DFT results

Within optB88-vdW, sulfur-site chlorine (site 6 of 7) in GeSb₄S₇ (space group P2₁/m) (sublattice concentration 1/28) (remark: doubtful: it includes the strain energy of another functional's geometry) is found to have an energy of substitution of -0.06 eV.
the SmCuSi(112̄0) surface (space group P6₃/mmc) (film thickness 4.1 Å) was studied in DFT-PBEsol, where its specific surface energy equals 1.40 J/m2.
Within DFT-r2SCAN, the ScZr₅N₆(010) surface (space group C2/m) (film thickness 4.8 Å) is found to have an average DOS within approximately ±0.2 eV of the Fermi level of 0.596 states/eV per atom.
PtAu2 (space group P-3m1) was studied in rMS-RPBEl, where its average DOS within approximately ±0.4 eV of the Fermi level equals 0.441 states/eV per atom.
Vanadium-site zirconium (site 1 of 4) in CaV₄O₁₀ (space group Pm) (sublattice concentration 1/8) was studied in BEEF-vdW, where its average DOS within approximately ±0.4 eV of the Fermi level equals 0.211 states/eV per atom and its largest local magnetic moment (spin contribution) equals 0.732 μ_B.
When undoped Zn3Ta2O8 (C2/c) is measured, the band gap is 4.5 eV (powder, UV-Vis diffuse reflectance). Within r²SCAN+rVV10, tantalum-site zirconium in Zn₃Ta₂O₈ (space group C2/c) (sublattice concentration 1/4) is found to have a computed largest spacing between adjacent energy levels near the Fermi level of 4.148 eV and a computed ε(lowest unoccupied) − ε(highest occupied) of 0.000 eV.
Sc2Pd3PtZn3 (space group Cm) was studied in DFT-r2SCAN, where its theoretical density equals 9.476 g/cm^3, its average distance from each atom to its closest neighbor equals 2.668 Å, its a equals 8.396 Å, its cell parameter along the b axis equals 4.121 Å, its lattice constant c equals 8.323 Å and its interaxial angle β in the conventional cell equals 103.1 deg.
The (101) surface of Hf3Ge2 (space group P4/mbm) (9.7 Å film) was studied in r²SCAN+SOC, where its average DOS within approximately ±0.2 eV of the Fermi level equals 0.751 states/eV per atom.
Within DFT-HSE06, nitrogen-site arsenic (site 6 of 8) in GaAl₃N₄ (space group R3m) (x_As = 12.5%) is found to have a computed ε(lowest unoccupied) − ε(highest occupied) of 0.000 eV.
NiSiO₃ (space group C2/c) was studied in PBEsol+SOC, where its magnetization M equals 0.40 μB per atom.
A two-dimensional (2D) nanosheet of HfZrNbS₆ was studied in DFT-r2SCAN, where its E_vac − EF equals 5.48 eV.
Within DFT-r2SCAN, a neutral In vacancy in InAl3P3As (space group Cm) (48-atom cell) is found to have a mean outward NN displacement Δr around the defect of -0.067 Å and a maximum host-atom displacement of 0.235 Å.
Within DFT (LDA), the Na₂ZnPH(100) surface (space group P2₁/m) (film thickness 6.0 Å) is found to have an electron affinity (EA) of 0.84 eV.
Within DFT-HSE06, a neutral tin vacancy defect (next to 2 Au, 3 Cu, 1 In and 3 Sn) in Au₂Cu₃InSn₆ (space group Cm) (36 atoms per supercell, pure elements as reference) (remark: doubtful: it includes the strain energy of another functional's geometry) is found to have an E_form of 0.13 eV.
Within DFT-r2SCAN, RhTeBr (space group P3m1) (remark: doubtful: it includes the strain energy of another functional's geometry) is found to have an enthalpy of formation of -0.63 eV per atom.
Within DFT-PBEsol, the (001) surface of Ti2Cr2C3 (space group C2/m) (4.8 Å film) is found to have an E_vac − EF of 4.27 eV.